Computed values

Compound	Space group	System	Theory	Remark	Result	measured
tetragonal Au2Ti	I4/mmm	-	PET-OMat-S (machine-learned potential)	without LO-TO splitting	ω_max(Γ) 204 cm⁻¹	-
gallium phosphide	-	-	GFN1-xTB (tight binding)	-	cell volume per atom 22.5 A^3/atom	volume = 20.24 Å³/atom (diffraction)
orthorhombic Mo3WTe8	Imm2	under uniaxial strain of +2.4% in the [010] direction	rev-vdW-DF2	-	cell volume per atom 25.9 A^3/atom	-
monoclinic AlGa5N6	Cm	(001) biaxial strain, ε = +3%	PBE+D3(BJ)	-	average electron effective mass 0.16 m_e	-
monoclinic Ni3IrGeSi3	Pm	-	revPBE	-	mean density of states in a window of roughly ±0.2 eV centred on EF 0.279 states/eV per atom	-
tetragonal BaTiO3	P4mm	-	GGA-PBEsol	-	cell volume per atom 12.8 A^3/atom	volume = 12.86 Å³/atom (diffraction)
Pt	Fm-3m	-	GGA-PBEsol	-	C44 79.01 GPa; Voigt-Reuss-Hill Poisson ratio ν_VRH 0.393; longitudinal acoustic velocity (polycrystalline average) 4.197 km s⁻¹; polycrystalline shear wave velocity 1.762 km s⁻¹; Debye temperature from elastic constants 240.6 K	C44 = 77 GPa (fcc), Poisson's ratio = 0.397, longitudinal speed of sound = 3.96 km/s (298 K), transverse speed of sound = 1.67 km/s (polycrystal, 293 K), Debye temperature = 240 K (compiled low-temperature limit)
orthorhombic VNbSe4	Cmmm	-	GGA-PBE	not the ground state	cell volume per atom 22.6 A^3/atom	-
tetragonal Fe2BiLaO6	P4/mmm	-	WC	-	net magnetization 0.56 Bohr magnetons per atom	-
hexagonal NiEuTmAs2	P63mc	-	PBE+U	-	cell length a 4.239 Å; c-axis length 14.21 Å	-
In	Pmmn	at 1 GPa	PET-OMAD-S (machine-learned potential)	-	cell volume per atom 25.0 A^3/atom	In (I4/mmm) at ambient pressure: volume = 25.49 Å³/atom (diffraction)
hexagonal PtIr3Cu6	P-6m2	at 6 GPa	LDA	-	cell volume per atom 12.2 A^3/atom	-
NbYN2Br2	-	freestanding sheet	TPSS	-	computed energy gap 0.93 eV	-
FeCoPt2	P4/mmm	-	optB88-vdW	-	net magnetization 1.34 Bohr magnetons per atom	-
C11b tungsten disilicide	-	-	GGA-PBE	-	lowest zone-center optical phonon frequency (negative if imaginary) 253.1 cm⁻¹	-
TiBr2	-	sheet, on the lattice of ZrBr2	GGA-PBEsol	-	ionization potential (IP) 4.35 eV	-
zinc indium sulfide	-	freestanding sheet, -2.4% in-plane biaxial strain	GGA-PBE	-	average nearest-neighbor distance 2.413 Å; thickness t measured between outermost atomic centres 9.938 Å; shortest bond length from Zn to its first coordination sphere 2.233 Å; distance from zinc to the furthest atom in its first coordination sphere 2.233 Å	-
monoclinic Pt2TiZrSi4	Pm	+1.5% biaxial (010) strain at constant perpendicular cell length	GGA-PBE	-	computed energy gap 0.00 eV	-
hexagonal GaInS2	P-6m2	keeping the InGaSe2 lattice	GGA-PBEsol	-	average electron effective mass 0.15 m_e	-
tetragonal Co2CaSrO4	I4/mmm	(110) biaxial strain, ε = -0.75%	GGA-PBE	-	cell length a 5.420 Å; c-axis length 6.789 Å; crystallographic density Dx 5.155 g/cc; average nearest-neighbor distance 2.071 Å; shortest bond length from Ca to its first coordination sphere 2.550 Å; distance from calcium to the furthest atom in its first coordination sphere 2.569 Å	-
ZrTi3O8	Cm	-	rigid-ion Morse (force field)	-	cell volume per atom 12.2 A^3/atom	-
hexagonal SnPbAs2	P-6m2	keeping the PbSnSb2 lattice	rSCAN	doubtful	mean density of states in a window of roughly ±0.2 eV centred on EF 0.348 states/eV per atom	-
hexagonal FeScGe	P-62m	(10-10) biaxial strain, ε = +0.5%	GGA-PBE	-	cell volume per atom 16.1 A^3/atom	-
hexagonal SnGaMn6	P-6m2	ferromagnetic (0001) planes stacked antiferromagnetically	vdW-DF	-	mean density of states in a window of roughly ±0.2 eV centred on EF 0.767 states/eV per atom; spin polarization ratio near the Fermi energy -11.44 %; maximum site-projected spin moment 2.042 μ_B	-
tetragonal Cu3Sr2O4I2	I4/mmm	-	r²SCAN	-	spin polarization ratio near the Fermi energy 16.98 %	-
wurtzite zinc sulfide	P63mc	under uniaxial strain of -1.5% in the [1-100] direction	LDA	-	cell volume per atom 18.5 A^3/atom	unstrained ZnS (P63mc): volume = 19.81 Å³/atom (diffraction)
Ga4In2Se3S3	-	freestanding sheet	r²SCAN+D3(BJ)	-	computed energy gap 2.47 eV	-
monoclinic ZnBe3O3Se	Pm	under uniaxial strain of +0.75% in the [100] direction	GGA-PBEsol	doubtful: the gap is so narrow that the bands may be inverted	average electron effective mass 0.36 m_e	-
ThRh	Cmcm	-	MACE-MPA-0 (machine-learned potential)	-	bulk modulus K 116 GPa	-
Mg2CdZn2O5	R3m	-	PW91	-	hole effective mass mh* harmonically averaged over directions 1.032 m_e	-
La2ScTiO6	P4/mmm	-	MACE-MPA-0 (machine-learned potential)	-	C44 75.31 GPa; Voigt-Reuss-Hill Poisson ratio ν_VRH 0.293; longitudinal acoustic velocity (polycrystalline average) 7.001 km s⁻¹; polycrystalline shear wave velocity 3.788 km s⁻¹; Debye temperature from elastic constants 537.7 K	-
monoclinic MoWS2Se2	Pm	(001) biaxial strain, ε = -3%	HSE06@PBE	-	computed lowest direct bandgap 1.741 eV	MoWS2Se2 (alloy, P63/mmc): optical gap = 1.74 eV (nanostructure, UV-Vis absorbance)